Ge$_2$Bi$_2$Te$_5$ [Cm, No. 8], under biaxial strain of +2% in the (010) plane by PBEsol (remark: doubtful: the k-points may have missed a band edge, or a crossing of bands) -> theoretical energy band gap 0.4 eV
PtReS$_2$Se$_2$ [P3m1, No. 156] by PBEsol -> theoretical energy band gap 0.0 eV
lithium tantalum sulfide LiTaS$_3$ [R3c, No. 161] by PBEsol -> theoretical energy band gap 0.5 eV
barium titanium tin oxide Ba$_2$TiSnO$_6$ [P4/mmm, No. 123], under biaxial strain of -1% in the (001) plane by r2SCANh -> theoretical energy band gap 3.1 eV
Cs$_4$As$_3$Cl$_3$ [Cm, No. 8], under biaxial strain of -1% in the (001) plane by HSE06@PBE -> theoretical energy band gap 1.0 eV
Cd$_4$SSe$_2$Te [P3m1, No. 156], under biaxial strain of +1% in the (0001) plane by HSE06 -> theoretical energy band gap 0.7 eV
In$_3$GaTe$_2$Se$_2$, 2D sheet, uniaxial strain ε$_{yy}$ = -1%, y in-plane and ⊥ shortest lattice vector by HSE06 -> theoretical energy band gap 2.1 eV
CsCl-type CsAu [Pm-3m] by HSE06@PBE -> theoretical energy band gap 1.2 eV [observed: band gap 2.5 eV]
B$_{13}$N$_2$ [R-3m, No. 166], at 16 gigapascals by LDA -> theoretical energy band gap 0.0 eV
anatase-type SnO2 [I41/amd], -3% uniaxial strain along [110], other dimensions held by HSE06@PBE -> theoretical energy band gap 3.5 eV [observed: unstrained SnO2 (phase not stated): band gap 3.6 eV (macroscopic bulk)]
Ge3Si3N8 [P-6], -1.5% biaxial strain in the (0001) plane by PBE0@PBE -> theoretical energy band gap 5.6 eV
Fe$_6$PdNi intermetallic [P4/mmm, No. 123], under biaxial strain of -1.5% in the (001) plane by r2SCAN -> theoretical energy band gap 0.0 eV